PET-OMAD-S (machine-learned potential) run on hexagonal Ni₃N, (101̄0) biaxial strain, ε_∥ = +2.4%, ε_⊥ = 0 (remark: without LO-TO splitting) finished: ω_max(Γ) = 600 cm^-1
PBEsol run on Ta₃Nb₃Pt₂ (space group R32, no. 155) (remark: without LO-TO splitting) finished: ω_max(Γ) = 264 cm^-1
PBEsol run on BaTeF6 (space group C2/m), on the lattice of SrTeF6 (remark: without LO-TO splitting) finished: ω_max(Γ) = 544 cm^-1
r2SCAN run on Ba₂YAuO₆ (space group Fm3̄m, no. 225) (remark: without LO-TO splitting) finished: ω_max(Γ) = 728 cm^-1
MACE-MPA-0 (machine-learned potential) run on NbTa₂C₂ (space group R3̄m, no. 166), in the NbV₂C₂ lattice (remark: without LO-TO splitting) finished: ω_max(Γ) = 772 cm^-1
r2SCAN run on Mg₄IrCu (space group I422, no. 97) (remark: without LO-TO splitting) finished: ω_max(Γ) = 300 cm^-1
PBEsol run on Nb₄Rh₄Ga₂BiSb (space group I4̄, no. 82), in the Nb₄Co₄Ga₂BiSb lattice (remark: without LO-TO splitting) finished: ω_max(Γ) = 319 cm^-1
PET-OMat-S (machine-learned potential) run on In4BAs5 (space group R3m) (remark: without LO-TO splitting) finished: ω_max(Γ) = 581 cm^-1
PET-OMat-S (machine-learned potential) run on SrPt₂B₂C (space group I4/mmm, no. 139) (remark: without LO-TO splitting) finished: ω_max(Γ) = 1286 cm^-1
MACE-MPA-0 (machine-learned potential) run on MgGeSb2 (space group I-42d), at 1.5 GPa (remark: without LO-TO splitting) finished: ω_max(Γ) = 259 cm^-1
PBEsol run on monoclinic LaNbO₄, [001] axis strained uniaxially by +0.8% (remark: without LO-TO splitting) finished: ω_max(Γ) = 783 cm^-1 [experimental value: unstrained LaNbO4 (monoclinic fergusonite, C2/c): highest zone-centre phonon = 803.4 cm⁻¹ (powder, 300 K, Raman spectroscopy)]
MACE-MPA-0 (machine-learned potential) run on Cu₇Sn (space group Fm3̄m, no. 225) (remark: without LO-TO splitting) finished: ω_max(Γ) = 245 cm^-1
PET-OMat-S (machine-learned potential) run on HfTiGe4 (space group Amm2), +1.2% biaxial strain in the (001) plane (remark: without LO-TO splitting) finished: ω_max(Γ) = 237 cm^-1
r2SCAN run on Be2STe (space group I-42d) (remark: without LO-TO splitting) finished: ω_max(Γ) = 590 cm^-1
EAM (force field) run on Pt₃Pd (space group I4/mmm, no. 139), (001) biaxial strain, ε_∥ = +3%, ε_⊥ = 0 (remark: without LO-TO splitting) finished: ω_max(Γ) = 160 cm^-1
r2SCAN run on VRu₂ (space group Immm, no. 71) (remark: without LO-TO splitting) finished: ω_max(Γ) = 237 cm^-1
rVV10 run on CdSn₃O₄ (space group Amm2, no. 38), (001) biaxial strain, ε_∥ = +2%, ε_⊥ = 0 (remark: without LO-TO splitting) finished: ω_max(Γ) = 445 cm^-1
r2SCAN run on KScC₂O₆ (space group R3̄, no. 148) (remark: without LO-TO splitting) finished: ω_max(Γ) = 1427 cm^-1
CHGNet 0.3.0 (machine-learned potential) run on NaOsO₃ (space group R3̄c, no. 167) (remark: without LO-TO splitting) finished: ω_max(Γ) = 630 cm^-1
HSE06 run on Mn₃Si (space group Pm3̄n, no. 223) (remark: doubtful; without LO-TO splitting) finished: ω_max(Γ) = 378 cm^-1
r2SCAN run on HfPbGe2O8 (space group Pmmm) (remark: without LO-TO splitting) finished: ω_max(Γ) = 785 cm^-1
PBEsol run on In₄GaN₅ (space group Immm, no. 71) (remark: without LO-TO splitting) finished: ω_max(Γ) = 568 cm^-1
r2SCAN run on NiAuSn (space group I4/mmm, no. 139), [100] axis strained uniaxially by +1.5% (remark: without LO-TO splitting) finished: ω_max(Γ) = 197 cm^-1
PBEsol run on K₄STe (space group R3̄m, no. 166) (remark: without LO-TO splitting) finished: ω_max(Γ) = 175 cm^-1